Compound  Symmetry  observed  Theory  Volume [Å³/atom]
ordered Mg0.75Cd0.25  P63/mmc  -  r²SCAN  21.2
LaPtIn  P-62m  -  r²SCAN  24.0
Dy2MgTiO6  P21/c  -  HSE06  11.2
enargite-type Cu3PSe4  -  volume = 20.39 Å³/atom (diffraction)  r2SCAN+rVV10  20.1
Ba8In2Ga  C2/m  -  PBEsol  42.2
TiW3P4  Pm  -  PBEsol  14.4
Cd3SbBr2Cl  Pm  -  r2SCAN+rVV10  33.4
Bi24Ta2O41  P222  -  r²SCAN  16.5
TlSe-type TlInS2  I4/mcm  TlInS2 (P63/mmc): volume = 23.63 Å³/atom (diffraction)  r2SCAN+rVV10  25.3
La4PtTe3  Cmmm  -  r²SCAN  33.1
Au2SiF8  P-1  -  r2SCAN+rVV10  13.0
trirutile Li2TiF6  -  volume = 10.64 Å³/atom (diffraction)  r2SCAN0  10.3
BaOsSi  P4/nmm  -  PBEsol  25.7
YTe2  P4/nmm  -  r2SCAN+rVV10  29.0
ErOsGa3  Pm-3m  -  r²SCAN  17.1
BaAgGa6  P4/mmm  -  r²SCAN  21.1